Computed values

When AgGaO2 (β, cristobalite structure, Pna21) is measured, the band gap is 2.18 eV. With HSE06@PBE, we obtain for 2H-silver gallium oxide a computed direct band gap of 3.519 eV.

Calculations on AlBN2 (R3m) with GW (G₀W₀@PBE) yield a computed direct band gap of 5.525 eV.

With PBEsol+D3(BJ)-ATM, we obtain for ordered Ge0.5Si0.5C (P-6m2) (-0.5% [0001] uniaxial strain) a computed direct band gap of 1.473 eV.

Calculations on PbCdSeTe (R3m) with HSE06@PBE yield a computed direct band gap of 1.382 eV.

When unstrained CdCl2 (R-3m) is measured, the band gap is 6.4 eV (single crystal, near-normal-incidence reflectance). Calculations on cadmium chloride (R-3m) (under +4.5% shear between [0001] and [1-100]) with HSE06@PBE yield a computed direct band gap of 4.900 eV.

Calculations on β-sodium disulfide (P6_3/mmc) with PBE0@PBE yield a computed direct band gap of 3.077 eV.

With HSE06@PBE, we obtain for K2CaH2Cl2 (P4/mmm) a computed direct band gap of 4.826 eV.

In experiments on unstrained W0.5Mo0.5S2 (alloy, P63/mmc), the smallest direct gap is 1.92 eV (80 K, reflectance). With GFN1-xTB (tight binding), we obtain for ordered W0.5Mo0.5S2 (P-6m2) (+1% [1-100] uniaxial strain) (remark: doubtful: it relaxed to a cell whose proportions differ from the given one's by over 8%) a computed direct band gap of 1.077 eV.

With LDA, we obtain for ordered Al0.5In1.5O3 (R-3) a computed direct band gap of 1.857 eV.

Calculations on spinel MgIn2O4 (Fd-3m) with vdW-DF-cx yield a computed direct band gap of 1.786 eV.

Calculations on zinc-blende germanium carbide with GW (G₀W₀@PBE) yield a computed direct band gap of 4.355 eV.

Calculations on sodium peroxide (P-62m) with HSE06@PBE yield a computed direct band gap of 4.407 eV.